Q: What does r²SCAN give for In$_2$Au$_3$PdCa$_2$ [P3m1, #156] (at a pressure of 2 GPa)?
A: The a is 4.662 angstrom, the cell length c is 9.043 angstrom, the crystallographic density D$_x$ is 9.826 g/cm^3, the average nearest-neighbor distance is 2.851 angstrom, the shortest center-to-vertex distance in the Ca coordination polyhedron is 2.975 angstrom and the d$_{max}$ from Ca to its first coordination shell is 3.506 angstrom.

Task: estimate the r²SCAN+D3(BJ) result for HfZrSe2Te2 [P-3m1] (+0.5% biaxial strain in the (0001) plane).
Answer: a 3.891 angstrom, cell length c 25.89 angstrom, crystallographic density D$_x$ 6.679 g/cm^3, average nearest-neighbor distance 2.751 angstrom, shortest center-to-vertex distance in the Te coordination polyhedron 2.886 angstrom and d$_{max}$ from Te to its first coordination shell 2.912 angstrom

Task: estimate the r²SCAN result for BaCu2Se2 [Pnma] (+1.2% biaxial strain in the (001) plane).
Answer: a 9.703 angstrom, b-axis lattice constant 4.247 angstrom, cell length c 10.70 angstrom, crystallographic density D$_x$ 6.364 g/cm^3, average nearest-neighbor distance 2.616 angstrom and shortest center-to-vertex distance in the Cu coordination polyhedron 2.470 angstrom
As measured, BaCu2Se2 (Pnma) has a = 9.575, b = 4.202, c = 10.755 Å (295 K, powder XRD, on the paper's own axes).

Q: What does r²SCAN+D3(BJ) give for C2H6Cl5TaTe [Cmc21] (at 3 GPa)?
A: The a is 7.755 angstrom, the b-axis lattice constant is 11.37 angstrom, the cell length c is 10.23 angstrom, the crystallographic density D$_x$ is 3.800 g/cm^3, the average nearest-neighbor distance is 1.644 angstrom and the shortest center-to-vertex distance in the H coordination polyhedron is 1.083 angstrom.
Measurements on C2H6Cl5TaTe (Cmc21) find a = 8.023 Å (single crystal, 100 K, single-crystal X-ray diffraction, on the paper's own axes).

Q: What does r²SCAN give for Al$_9$NbTi$_2$ [C2/m, #12] (biaxially strained by +2% in the (001) plane)?
A: The a is 9.583 angstrom, the b-axis lattice constant is 3.896 angstrom, the cell length c is 11.38 angstrom, the crystallographic density D$_x$ is 3.704 g/cm^3, the average nearest-neighbor distance is 2.713 angstrom and the shortest center-to-vertex distance in the Nb coordination polyhedron is 2.732 angstrom.

Task: estimate the HSE06+D3 result for C$_{16}$H$_4$Cl$_4$N$_4$ [P-1, #2].
Answer: a 5.842 angstrom, b-axis lattice constant 6.148 angstrom, cell length c 10.71 angstrom, crystallographic density D$_x$ 1.774 g/cm^3, average nearest-neighbor distance 1.314 angstrom and shortest center-to-vertex distance in the Cl coordination polyhedron 1.705 angstrom

Task: estimate the r²SCAN result for D022 Pt$_3$V [I4/mmm, #139].
Answer: a 3.864 angstrom, cell length c 7.912 angstrom, crystallographic density D$_x$ 17.89 g/cm^3, average nearest-neighbor distance 2.732 angstrom, shortest center-to-vertex distance in the Pt coordination polyhedron 2.732 angstrom and d$_{max}$ from Pt to its first coordination shell 2.765 angstrom
Experiment gives it a = 3.839, c = 7.796 Å (diffraction).

Q: What does GGA-PBEsol give for Ni$_3$PdPtFe$_5$ [Amm2, #38]?
A: The a is 3.650 angstrom, the b-axis lattice constant is 3.607 angstrom, the cell length c is 17.94 angstrom, the crystallographic density D$_x$ is 10.64 g/cm^3 and the average nearest-neighbor distance is 2.521 angstrom.

Task: estimate the r²SCAN result for hafnon (HfSiO$_4$).
Answer: a 6.556 angstrom, cell length c 5.966 angstrom, crystallographic density D$_x$ 7.009 g/cm^3, average nearest-neighbor distance 1.704 angstrom, shortest center-to-vertex distance in the Hf coordination polyhedron 2.105 angstrom and d$_{max}$ from Hf to its first coordination shell 2.259 angstrom
When it is measured, a = 6.573 Å (zircon type (hafnon), synthetic) and the density is 7 g/cm³ (hafnon, zircon type).

Q: What does r²SCAN give for Hf$_3$Sc$_2$YN$_6$ [C2/m, #12] (biaxially strained by +2% in the (010) plane)?
A: The a is 5.699 angstrom, the b-axis lattice constant is 9.583 angstrom, the cell length c is 5.730 angstrom, the crystallographic density D$_x$ is 8.978 g/cm^3, the average nearest-neighbor distance is 2.252 angstrom and the shortest center-to-vertex distance in the N coordination polyhedron is 2.209 angstrom.

Q: What does r²SCAN give for UBC [Cmcm]?
A: The a is 3.619 angstrom, the b-axis lattice constant is 11.91 angstrom, the cell length c is 3.291 angstrom, the crystallographic density D$_x$ is 12.21 g/cm^3, the average nearest-neighbor distance is 1.828 angstrom and the shortest center-to-vertex distance in the B coordination polyhedron is 1.575 angstrom.
When it is measured, a = 3.593, b = 11.989, c = 3.347 Å (295 K, on the paper's own axes).

Q: What does HSE give for AcLi$_2$NaP$_2$ [P-3m1, #164]?
A: The a is 4.390 angstrom, the cell length c is 7.227 angstrom, the crystallographic density D$_x$ is 4.487 g/cm^3, the average nearest-neighbor distance is 2.734 angstrom, the shortest center-to-vertex distance in the P coordination polyhedron is 2.627 angstrom and the d$_{max}$ from P to its first coordination shell is 3.152 angstrom.

Q: What does HSE06+D3 give for alpha-CF4 [C2/c] (remark: doubtful: two programs disagree under rev-vdW-DF2)?
A: The a is 8.525 angstrom, the b-axis lattice constant is 4.306 angstrom and the cell length c is 8.382 angstrom.
When CF4 (C2/c) is measured, a = 8.435, b = 4.32, c = 8.48 Å (diffraction, on the paper's own axes).

Q: What does r²SCAN give for Ni$_3$PtFe$_3$Mn [Imm2, #44] (biaxially strained by -1% in the (001) plane)?
A: The a is 3.672 angstrom, the b-axis lattice constant is 3.689 angstrom, the cell length c is 14.29 angstrom, the crystallographic density D$_x$ is 10.19 g/cm^3, the average nearest-neighbor distance is 2.528 angstrom and the shortest center-to-vertex distance in the Fe coordination polyhedron is 2.499 angstrom.

Q: What does r²SCAN give for TiAlO3 [Pnma] (-1.5% uniaxial strain parallel to [010])?
A: The a is 5.223 angstrom, the b-axis lattice constant is 6.994 angstrom, the cell length c is 4.867 angstrom, the crystallographic density D$_x$ is 4.589 g/cm^3, the average nearest-neighbor distance is 1.911 angstrom and the shortest center-to-vertex distance in the Ti coordination polyhedron is 2.042 angstrom.

Task: estimate the PBE+U result for Hg$_{10}$NiEu$_2$ [I4/mmm, #139].
Answer: a 4.552 angstrom and cell length c 33.32 angstrom

Q: What does HSE give for KMgBiI6 [P312] (+0.5% biaxial strain in the (0001) plane)?
A: The a is 7.782 angstrom, the cell length c is 7.804 angstrom, the crystallographic density D$_x$ is 4.194 g/cm^3, the average nearest-neighbor distance is 3.026 angstrom, the shortest center-to-vertex distance in the Mg coordination polyhedron is 2.935 angstrom and the d$_{max}$ from Mg to its first coordination shell is 2.935 angstrom.

Task: estimate the GGA-PBEsol result for Fe$_2$NbTiTa$_4$ [P4/mmm, #123].
Answer: a 3.103 angstrom, cell length c 12.87 angstrom, crystallographic density D$_x$ 13.08 g/cm^3 and average nearest-neighbor distance 2.688 angstrom

Q: What does r²SCAN give for CrV$_6$Ge [Pm-3, #200]?
A: The a is 4.707 angstrom, the crystallographic density D$_x$ is 6.850 g/cm^3, the average nearest-neighbor distance is 2.367 angstrom, the shortest center-to-vertex distance in the Cr coordination polyhedron is 2.615 angstrom and the d$_{max}$ from Cr to its first coordination shell is 2.615 angstrom.

Task: estimate the GGA-PBEsol result for FeCo2Ga4 [I4/mmm] (-1.2% biaxial strain in the (001) plane).
Answer: a 5.536 angstrom, crystallographic density D$_x$ 8.483 g/cm^3, average nearest-neighbor distance 2.433 angstrom, shortest center-to-vertex distance in the Ga coordination polyhedron 2.433 angstrom, d$_{max}$ from Ga to its first coordination shell 2.433 angstrom and out-of-plane strain normal to (001) 1.564 %

Q: What does r²SCAN+rVV10 give for Mo$_3$NbSSe$_7$ [P3m1, #156] (biaxially strained by +1.6% in the (0001) plane)?
A: The a is 3.381 angstrom, the cell length c is 25.70 angstrom, the crystallographic density D$_x$ is 6.302 g/cm^3, the average nearest-neighbor distance is 2.538 angstrom, the shortest center-to-vertex distance in the Nb coordination polyhedron is 2.582 angstrom and the d$_{max}$ from Nb to its first coordination shell is 2.583 angstrom.

Task: estimate the HSE result for Cd$_2$Pb$_2$SSe$_3$ [Cm, #8] (at a pressure of 3 GPa).
Answer: a 13.55 angstrom, b-axis lattice constant 4.096 angstrom, cell length c 7.099 angstrom, crystallographic density D$_x$ 7.778 g/cm^3, average nearest-neighbor distance 2.824 angstrom and shortest center-to-vertex distance in the S coordination polyhedron 2.745 angstrom

Task: estimate the r²SCAN+D3(BJ) result for C4H3BrN2 [P21/c].
Answer: a 6.100 angstrom, b-axis lattice constant 12.53 angstrom, cell length c 7.040 angstrom, crystallographic density D$_x$ 2.177 g/cm^3, average nearest-neighbor distance 1.245 angstrom and lattice angle β of the conventional cell 115.6 °
In experiments on it, a = 6.137 Å (single crystal, 193 K, single-crystal X-ray diffraction, on the paper's own axes).

Task: estimate the r²SCAN+D3(BJ) result for Pt$_3$SnZrSe$_{10}$ [P3m1, #156] (biaxially strained by -0.8% in the (0001) plane).
Answer: a 3.725 angstrom, cell length c 28.34 angstrom, crystallographic density D$_x$ 7.727 g/cm^3, average nearest-neighbor distance 2.579 angstrom, shortest center-to-vertex distance in the Zr coordination polyhedron 2.677 angstrom and d$_{max}$ from Zr to its first coordination shell 2.681 angstrom

Task: estimate the r²SCAN result for Y$_2$LaO$_4$ [Cmcm, #63] (biaxially strained by +1.5% in the (001) plane).
Answer: a 3.408 angstrom, b-axis lattice constant 11.38 angstrom, cell length c 10.88 angstrom, crystallographic density D$_x$ 5.993 g/cm^3, average nearest-neighbor distance 2.303 angstrom and shortest center-to-vertex distance in the O coordination polyhedron 2.234 angstrom

Q: What does r²SCAN+rVV10 give for SbBSe [R-3m] (+1.5% biaxial strain in the (0001) plane)?
A: The a is 3.531 angstrom, the cell length c is 32.54 angstrom, the crystallographic density D$_x$ is 6.000 g/cm^3, the average nearest-neighbor distance is 2.490 angstrom, the shortest center-to-vertex distance in the Se coordination polyhedron is 2.713 angstrom and the d$_{max}$ from Se to its first coordination shell is 2.713 angstrom.

Task: estimate the GGA-PBEsol result for In$_2$Co$_2$Ir$_2$ZrHf [P-4m2, #115] (biaxially strained by -0.8% in the (001) plane).
Answer: a 4.446 angstrom, cell length c 6.419 angstrom, crystallographic density D$_x$ 13.11 g/cm^3, average nearest-neighbor distance 2.737 angstrom, shortest center-to-vertex distance in the In coordination polyhedron 2.732 angstrom and d$_{max}$ from In to its first coordination shell 2.752 angstrom

Q: What does r²SCAN+D3(BJ) give for BNH$_2$ [P4$_3$2$_1$2, #96] (at a pressure of 0.5 GPa)?
A: The a is 5.201 angstrom, the cell length c is 15.51 angstrom, the crystallographic density D$_x$ is 1.275 g/cm^3, the average nearest-neighbor distance is 1.100 angstrom, the shortest center-to-vertex distance in the H coordination polyhedron is 1.008 angstrom and the d$_{max}$ from H to its first coordination shell is 1.194 angstrom.
Experiment gives BNH2 (tetragonal, P41212) at ambient pressure a = 5.463, c = 16.315 Å (160 K) and a density of 1.115 g/cm³ (115 K, calculated from lattice parameters).

Q: What does HSE give for Ag$_2$CaSrAsP [P-3m1, #164] (biaxially strained by +3% in the (0001) plane)?
A: The a is 4.580 angstrom, the cell length c is 15.77 angstrom, the crystallographic density D$_x$ is 5.209 g/cm^3, the average nearest-neighbor distance is 2.852 angstrom, the shortest center-to-vertex distance in the Sr coordination polyhedron is 3.330 angstrom and the d$_{max}$ from Sr to its first coordination shell is 3.421 angstrom.

Task: estimate the r²SCAN result for RbCd4Bi3 [P4/mmm] (remark: doubtful: two programs disagree under PBEsol).
Answer: a 4.822 angstrom and cell length c 11.44 angstrom

Task: estimate the GGA-PBEsol result for SnNiPd [P4/nmm, #129].
Answer: a 3.803 angstrom, cell length c 6.486 angstrom, crystallographic density D$_x$ 10.05 g/cm^3 and average nearest-neighbor distance 2.573 angstrom

Task: estimate the r²SCAN result for Au$_4$TiMg [Cmmm, #65].
Answer: a 4.841 angstrom, b-axis lattice constant 8.676 angstrom, cell length c 4.864 angstrom, crystallographic density D$_x$ 13.98 g/cm^3 and average nearest-neighbor distance 2.789 angstrom